Computed values

PET-MAD-S 1.6 (machine-learned potential) predicts that Al3PAs2 [I-4m2] (remark: without LO-TO splitting) has a highest zone-center phonon frequency of 428 cm-1.
DFT-PBE predicts that titanium orthosilicate [P-421m] (remark: without LO-TO splitting) has a highest zone-center phonon frequency of 834 cm-1.
DFT-r2SCAN gives AuBS2 [P3m1] (remark: without LO-TO splitting) a highest zone-center phonon frequency of 922 cm-1.
DFT-PBE predicts that Na2YAuF6 [Fm-3m] (remark: without LO-TO splitting) has a highest zone-center phonon frequency of 516 cm-1.
DFT-r2SCAN predicts that 4H-GeC [P63mc] (+1% biaxial strain in the (0001) plane) (remark: without LO-TO splitting) has a highest zone-center phonon frequency of 776 cm-1.
MACE-MPA-0+D3(BJ) (machine-learned potential) gives AlIn2As3 [P3m1] (remark: without LO-TO splitting) a highest zone-center phonon frequency of 344 cm-1.
PET-OMat-S (machine-learned potential) gives WCo6 [I4/mmm] (remark: without LO-TO splitting) a highest zone-center phonon frequency of 245 cm-1.
In experiments on unstrained HgSe (F-43m), the highest zone-centre phonon is 133 cm⁻¹ (90 K, Raman scattering). DFT-r2SCAN predicts that zincblende mercury selenide (+1.2% biaxial strain in the (111) plane) (remark: without LO-TO splitting) has a highest zone-center phonon frequency of 113 cm-1.
DFT-PBEsol gives AgCsO [I4/mmm] (started as I4/mmm) (remark: without LO-TO splitting) a highest zone-center phonon frequency of 503 cm-1.
PET-MAD-S 1.6 (machine-learned potential) predicts that ZrHf2CP [R3m] (remark: without LO-TO splitting) has a highest zone-center phonon frequency of 506 cm-1.
SevenNet-l3i5 (machine-learned potential) gives titanium disilicide [Fm-3m] (remark: without LO-TO splitting) a highest zone-center phonon frequency of 314 cm-1.
PET-OMat-S (machine-learned potential) predicts that Sb2GaPAs2 [Imm2] (remark: without LO-TO splitting) has a highest zone-center phonon frequency of 298 cm-1.
MACE-MPA-0 (machine-learned potential) predicts that Cs2HgBiCl6 [P4/mmm] (remark: without LO-TO splitting) has a highest zone-center phonon frequency of 219 cm-1.
MEAM (force field) gives hcp palladium [P63/mmc] (+4.5% shear strain between [1-100] and [0001]) (remark: without LO-TO splitting) a highest zone-center phonon frequency of 195 cm-1.
GFN1-xTB (tight binding) predicts that GeBi4Te7 [P-3m1] (at 2 GPa) (remark: without LO-TO splitting) has a highest zone-center phonon frequency of 198 cm-1.
DFT-PBEsol gives marcasite-type ruthenium diphosphide [Pnnm] (+2% uniaxial strain along [100]) (remark: without LO-TO splitting) a highest zone-center phonon frequency of 503 cm-1.
When AlN (F-43m) is measured, the highest zone-centre phonon is 646 cm⁻¹ (film, infrared spectroscopic ellipsometry). optB88-vdW gives aluminum nitride [Fm-3m] (remark: without LO-TO splitting) a highest zone-center phonon frequency of 433 cm-1.
DFT-PBEsol gives Al2NiCo [P4/mmm] (+2.4% biaxial strain in the (100) plane) (remark: without LO-TO splitting) a highest zone-center phonon frequency of 362 cm-1.
rev-vdW-DF2 gives a sheet of WAsBr (+1% biaxial strain in its plane) (remark: without LO-TO splitting) a highest zone-center phonon frequency of 269 cm-1.
DFT-PBE gives WTi [Pm-3m] (-1% biaxial strain in the (001) plane) (remark: without LO-TO splitting) a highest zone-center phonon frequency of 247 cm-1.
When Si0.5Ge0.5 (diamond-type random alloy, Fd-3m) is measured, the highest zone-centre phonon is 490 cm⁻¹ (film, 300 K, Raman scattering). DFT-PBEsol gives SiGe [P-6m2] (-1.5% biaxial strain in the (10-10) plane, other dimensions held) (remark: without LO-TO splitting) a highest zone-center phonon frequency of 483 cm-1.
DFT-PBE gives PbCdSeTe [Pmm2] (remark: without LO-TO splitting) a highest zone-center phonon frequency of 146 cm-1.
rev-vdW-DF2 predicts that Sc2Ge2O5 [P-3m1] (remark: without LO-TO splitting) has a highest zone-center phonon frequency of 528 cm-1.
PET-OMAD-S (machine-learned potential) gives NiSe [P63mc] (remark: without LO-TO splitting) a highest zone-center phonon frequency of 280 cm-1.